DFT (PBEsol) run on gadolinium mononitride (Fm-3m, no. 225), -4.5% biaxial strain in the (001) plane finished: density of states within about 0.2 eV of the Fermi energy = 0.094 states/eV per atom, near-EF spin polarization = 46.29 %, highest spin magnetic moment among all atomic sites = 6.801 Bohr magnetons, strain energy = 81.57 meV/atom, average in-plane stress (σxx + σyy)/2 (tensile > 0) = -21.44 GPa; vs measured: GdN (Fm-3m): ordered moment = 7 μB (film, 79.4 nm, for Gd, SQUID saturation magnetisation)
DFT-LDA run on AuAg7InSb (Pm, no. 6) finished: density of states within about 0.2 eV of the Fermi energy = 0.297 states/eV per atom
vdW-DF-cx run on CaNSe3 (R-3, no. 148) finished: density of states within about 0.2 eV of the Fermi energy = 0.157 states/eV per atom
PBE+SOC run on Ag2PdSn (Pm, no. 6), +2% biaxial strain in the (001) plane finished: density of states within about 0.2 eV of the Fermi energy = 0.397 states/eV per atom
DFT (PBE) run on InCu3O2 (R-3m) finished: density of states within about 0.2 eV of the Fermi energy = 0.043 states/eV per atom
TPSS run on PbCrO3 (Pm-3m, no. 221) (remark: not the ground state) finished: density of states within about 0.2 eV of the Fermi energy = 0.562 states/eV per atom, near-EF spin polarization = 99.99 %, highest spin magnetic moment among all atomic sites = 2.010 Bohr magnetons; vs measured: ordered moment = 2.1 μB (cubic perovskite, for Cr)
WC run on Co2PdNi (P21/m) finished: density of states within about 0.2 eV of the Fermi energy = 1.103 states/eV per atom, near-EF spin polarization = -71.97 %, highest spin magnetic moment among all atomic sites = 1.806 Bohr magnetons
r2SCAN meta-GGA run on Ge2V2Te5 (P-3m1, no. 164) finished: density of states within about 0.2 eV of the Fermi energy = 0.641 states/eV per atom, near-EF spin polarization = 90.36 %, highest spin magnetic moment among all atomic sites = 2.252 Bohr magnetons
rev-vdW-DF2 run on Hf2Si3C4Ge (R3m, no. 160) finished: density of states within about 0.2 eV of the Fermi energy = 0.171 states/eV per atom
DFT (PBEsol) run on Ir3NiGe2Si2 (Pm, no. 6) finished: density of states within about 0.2 eV of the Fermi energy = 0.274 states/eV per atom
DFT-LDA run on MoAs (P63/mmc) finished: density of states within about 0.2 eV of the Fermi energy = 0.541 states/eV per atom, average Fermi velocity = 5.008 10⁵ m/s
DFT (PBEsol) run on Cd3SnS2Te2 (P4/mmm, no. 123), at 0.5 GPa finished: density of states within about 0.2 eV of the Fermi energy = 0.187 states/eV per atom